SrPdNiZn in R3m, #160 | BEEF-vdW | volume 22 Å³ per atom
Ti4GaSi in I422, #97 | MACE-MPA-0 (machine-learned potential) | volume 16 Å³ per atom
BeZn3O4 in I-42m, #121 | SevenNet-0 (machine-learned potential) | volume 11 Å³ per atom
Ti6CoSe2 in P-62m, #189 | MACE-MPA-0 (machine-learned potential) | volume 16 Å³ per atom
ZnMoO4 in C2/c, #15 | HSE06 hybrid DFT | volume 12 Å³ per atom; vs measured: ZnMoO4 (P-1): volume 14.27 Å³/atom (diffraction)
WMo2Ru5 in Fmm2 | DFT (PBEsol) | volume 14 Å³ per atom
VSCl in C2/m, #12 | r2SCAN+D3(BJ) (remark: doubtful) | volume 20 Å³ per atom
Pb2Cd2SSe3 in Pm, #6 | DFT-LDA | volume 24 Å³ per atom